According to evGW0@r2SCAN, trigonal InAlP2 (P3m1) has a computed Eg of 2.38 eV. Experimentally, Al0.5In0.5P (alloy, F-43m) has a smallest direct gap of 2.69 eV (film, 5 K).
At the AM05 level, monoclinic CsIBr6 (C2/m) (remark: doubtful: it includes the strain energy of another functional's geometry) shows a total energy with respect to the P-1 structure of 47.51 meV/atom.
At the SevenNet-0 (machine-learned potential) level, orthorhombic Ir2Pd2CoNi3Si4 (Amm2) shows a ΔHf of -0.62 eV atom⁻¹.
According to HSE06, trigonal SrTlO6I (P312) (-3% uniaxial deformation along [1-100]) has a computed Eg of 3.43 eV.